Simulation summary

BeB2CN4 (space group I-4, tetragonal) by DFT (PBE) => atomic volume 6.0 Å^3/atom
SnAu2Lu2 (space group P42/mnm, tetragonal) by DFT (r2SCAN) => atomic volume 22.0 Å^3/atom
InMgPTe (space group R3m, rhombohedral) by HSEsol => atomic volume 28.5 Å^3/atom
SnNb2O6 (tin niobate) (space group C2/c, monoclinic) by r²SCAN+rVV10 => atomic volume 12.8 Å^3/atom; vs expt.: volume = 12.87 Å³/atom (diffraction)